DFT results

crystal & space group & system & theory & remark & atomic volume [Å3/atom] & lab value \\
\hline
Ba2CuO3 & Immm & -2.4% uniaxial strain along [010] & PET-OMAD-S (machine-learned potential) & - & 16.5 & - \\
CsRbBrI & P4/mmm & -1% uniaxial deformation along [100] & optB88-vdW & - & 50.0 & - \\
Pt$_4$Te & P-42$_1$c & - & r2SCAN & - & 17.4 & - \\
Ag3PO4 & P-43n & - & HSE06 & - & 13.9 & volume = 13.68 Å³/atom (diffraction) \\
Hf$_2$Ti$_2$Cr$_3$N$_7$ & R3m & P = 12 GPa & PBEsol & - & 9.1 & - \\
In5C3N & P63mc & +0.75% biaxial strain in the (10-10) plane & vdW-DF2 & - & 19.0 & - \\
Zr2Ir2Al3Ga & Cm & +3% biaxial strain in the (010) plane & PBEsol & - & 17.1 & - \\
Ag$_2$GeS$_2$Se$_2$Zn & No. 42 & - & SevenNet-l3i5 (machine-learned potential) & - & 23.9 & - \\
Ba$_3$Sr$_5$Ti$_8$O$_{24}$ & P4/mmm & +3% (110) biaxial strain & PET-OMat-S+D3(BJ) (machine-learned potential) & - & 12.9 & - \\
MoSn$_2$S$_6$ & P-31m & - & r²SCAN+rVV10 & - & 21.9 & - \\
Sc$_2$InN & R-3m & -1% uniaxial deformation along [0001] & PBEsol & - & 16.6 & - \\
C$_9$H$_5$N & P-1 & +0.75% (001) biaxial strain & rVV10 & - & 11.0 & unstrained C9H5N (P-1): volume = 11.57 Å³/atom (173 K, diffraction) \\
BiMnO$_3$ & R3m & - & PBEsol & - & 12.3 & - \\
Ruddlesden-Popper Sr$_2$SnO$_4$ & I4/mmm & P = 3 GPa & HSE06 & - & 14.5 & - \\
SrHg2Ga2 & P4/nmm & - & PBEsol & - & 23.2 & - \\
Co$_2$Pt$_3$Ni$_2$ & I4mm & - & HSE06 & doubtful: the cell isn't fully relaxed & 13.4 & - \\
BeCu$_2$SiS$_4$ & Aem2 & - & r2SCAN & - & 16.6 & - \\
M-type LuTaO4 & C2/c & - & HSE06 & - & 12.0 & LuTaO4 (P2/c): volume = 11.92 Å³/atom (diffraction) \\
SbPbF7 & P-1 & at 4 GPa & r²SCAN+rVV10 & - & 12.5 & - \\
O & R-3m & P = 1.5 GPa & r²SCAN+D3(BJ) & - & 14.5 & - \\
Ba4Sn2SO7 & C2/m & - & r2SCAN & - & 18.3 & - \\
In5N2Sb3 & Cm & - & PBEsol & - & 25.2 & - \\
CsScS$_2$ & R-3m & - & HSE06 & - & 25.9 & - \\
Nb$_5$Si$_3$ & I4/mcm & P = 4 GPa & MACE-MPA-0 (machine-learned potential) & - & 15.9 & Nb5Si3 (I4/mcm) at ambient pressure: volume = 16.03 Å³/atom (diffraction) \\